Calculated properties

DFT (PBEsol) gives Cs2PbSnI6 (space group P4/m) (-2.4% biaxial strain in the (001) plane) an elastic strain energy of 6.166 meV per atom and an avg. in-plane stress (+ = tension) of -0.925 GPa.

HSE06@PBE predicts that rhombohedral yttrium(III) oxide (Y₂O₃) (space group #167) (external pressure of 2 GPa) has a computed band-gap energy of 6.16 eV. As measured, Y2O3 (Ia-3) at ambient pressure has a band gap of 5.6 eV (approximate).

DFT (PBEsol) predicts that Cu2AlGaO4 (space group P312) has a calculated density of 5.746 g cm⁻³, an average nearest-neighbour interatomic distance of 1.873 Å, an a-axis lattice constant of 5.038 Å and a lattice parameter c of 11.35 Å.

DFT (PBEsol) gives Li4In2GaAs (space group R-3m) a DOS within ~0.2 eV of E_F of 0.287 states/eV per atom.

PBE0@PBE gives WMoSSe3 (space group P3m1) (-2% biaxial strain in the (0001) plane) a computed band-gap energy of 1.87 eV.

TPSS gives trigonal B₂AlP₂As (space group #156) (uniaxial strain ∥ [0001]: +2.4%) an elastic strain energy of 7.331 meV per atom and an axial stress under uniaxial loading (tensile positive) of 6.367 GPa.

DFT (PBE) predicts that tetragonal LaYV₂O₆ (space group #123) (remark: not the ground state; doubtful) has a highest spin magnetic moment among all atomic sites of 0.859 μB.

DFT (PBEsol) predicts that tetragonal silver monoxide (AgO) (space group #131) has an a-axis lattice constant of 3.227 Å, a lattice parameter c of 5.477 Å, a calculated density of 7.214 g cm⁻³, an average nearest-neighbour interatomic distance of 2.116 Å, a minimum first-shell distance around O of 2.116 Å and a d_max from O to its first coordination shell of 2.116 Å. Measurements on AgO (P21/c) find a density of 7.4 g/cm³ (pycnometer).

GLLB-SC gives monoclinic PbGeSiN₄ (space group #6) (at the lattice parameters of SnGeSiN₄) a computed minimum direct band gap of 1.734 eV.

DFT (PBE) gives tetragonal Hf₃SnS₈ (space group #121) a heat of formation of -1.13 eV per atom.

DFT (PBEsol) gives a sheet of VMo2S6 (on the lattice of VSn2S6) a magnetic moment of 0.11 μB per atom.

DFT (PBEsol) predicts that Sr3NCl3 (space group Pm-3m) has a conduction-band effective mass of 0.43 m₀.

PET-OMat-S (machine-learned potential) predicts that BaAl2SnO6 (space group R32) has a mean atomic volume of 11.5 Å3/atom.

DFT (PBEsol) predicts that Y2NF2Br (space group P-6m2) has a heat of formation of -3.05 eV per atom.

DFT (PBE) gives orthorhombic Ni₃Au₃Sn₂ (space group #25) a DOS within ~0.2 eV of E_F of 0.616 states/eV per atom.

HSE06@PBE predicts that defect chalcopyrite mercury selenogallate (uniaxial strain ∥ [001]: -0.75%) has a computed band-gap energy of 1.80 eV. Experimentally, unstrained HgGa2Se4 (I-4) has a band gap of 1.95 eV (300 K, unpolarized, optical absorption).

MACE-MPA-0 (machine-learned potential) predicts that MgSiTa2O8 (space group P2) has a mean atomic volume of 10.4 Å3/atom.

PET-MAD-S 1.6 (machine-learned potential) predicts that trigonal HfZrTiSe₆ (space group #156) (remark: doubtful: it includes the strain energy of another functional's geometry) has a heat of formation of -1.45 eV per atom.

MACE-MPA-0 (machine-learned potential) gives monoclinic Nb₃TiO₈ (space group #12) ((001) biaxial strain, ε = -1.5%) a mean atomic volume of 11.8 Å3/atom.

revPBE predicts that Ge5SnN8 (space group Pm) has a computed band-gap energy of 1.19 eV.

r2SCAN meta-GGA gives trigonal Ga₃Al₃As₅Sb (space group #156) (remark: without LO-TO splitting) a highest Γ-point phonon frequency of 380 1/cm.

DFT (PBE) gives trigonal GaIn₂N₃ (space group #164) a calculated density of 7.908 g cm⁻³, an average nearest-neighbour interatomic distance of 2.263 Å, an a-axis lattice constant of 3.229 Å, a lattice parameter c of 7.937 Å and an avg. NN distance at the Ga site (6 neighbors) of 2.205 Å.

PBE+SOC predicts that rock salt germanium(II) sulfide (remark: doubtful: so small a gap may close between the k-points) has a computed band-gap energy of 0.06 eV. In the lab, GeS (orthorhombic layered alpha-GeS, Pnma) shows a band gap of 1.56 eV (300 K, optical absorption).

PET-MAD-S 1.6 (machine-learned potential) predicts that B2 MgY (space group #221) (remark: without LO-TO splitting) has a highest Γ-point phonon frequency of 228 1/cm.